compound	space group	system	functional	remark	result	experiment
CsGa4As3Se2	P-4m2	-	r²SCAN	-	density 5.15 g/cm³; E_hull (compound itself excluded from the hull) 37 meV atom⁻¹; energy of cohesion 3.27 eV per atom	-
SnSrCs2I6	P4/mmm, no. 123	-	r²SCAN+rVV10	-	formation enthalpy -1.43 eV per atom	-
CuCl	P2_1, no. 4	nonmagnetic calculation	r²SCAN	-	volume per atom 33.5 Å³/atom	CuCl (P63mc): volume = 21.25 Å³/atom (diffraction)
Tl7Cu2F11	Amm2	-	r²SCAN	-	maximum atomic magnetic moment μ_max 0.73 Bohr magnetons; Js 0.00 T; energy advantage of parallel spin alignment over the best alternative arrangement -45.3 meV per magnetic atom	-
NiCoKAs2	I-4m2, no. 119	-	r²SCAN	-	density 5.15 g/cm³; energy of cohesion 3.60 eV per atom; DOS(EF) 0.56 per eV per atom	-
Cu2Li2O3	C2/m, no. 12	-	r²SCAN	-	formation enthalpy -1.28 eV per atom	-
NiCrP2	P6_3/mmc, no. 194	-	r²SCAN	-	volume per atom 12.6 Å³/atom	-
CsV3Sn4Sb	P6/mmm	-	r²SCAN	-	computed Eg 0.00 eV	-
AlCuPd6	P4/mmm, no. 123	-	r²SCAN	-	formation enthalpy -0.34 eV per atom	-
Cu2Ni7Ca3	R-3m, no. 166	-	r²SCAN	the magnetic order is undecided	net magnetization 0.13 μB/atom	-
AlMoTi2	Fm-3m, no. 225	-	isotropic Eliashberg theory in r²SCAN	-	superconducting critical temperature Tc (isotropic Migdal–Eliashberg, r2SCAN) 0.5 K	-
Ni2CaLiP2	P-3m1, no. 164	-	r²SCAN	-	computed Eg 0.00 eV	-
RuFeBa2O6	Fm-3m, no. 225	-	r²SCAN+U	-	density 6.78 g/cm³	-
CePt2Sn2	P4/nmm	-	r²SCAN	the magnetic order is undecided	net magnetization 0.00 μB/atom	-
RuCeB2	Pnma, no. 62	-	r²SCAN	-	computed Eg 0.00 eV	-
Rh4BaP12	Im-3, no. 204	-	GGA-PBE	-	volume per atom 16.0 Å³/atom	-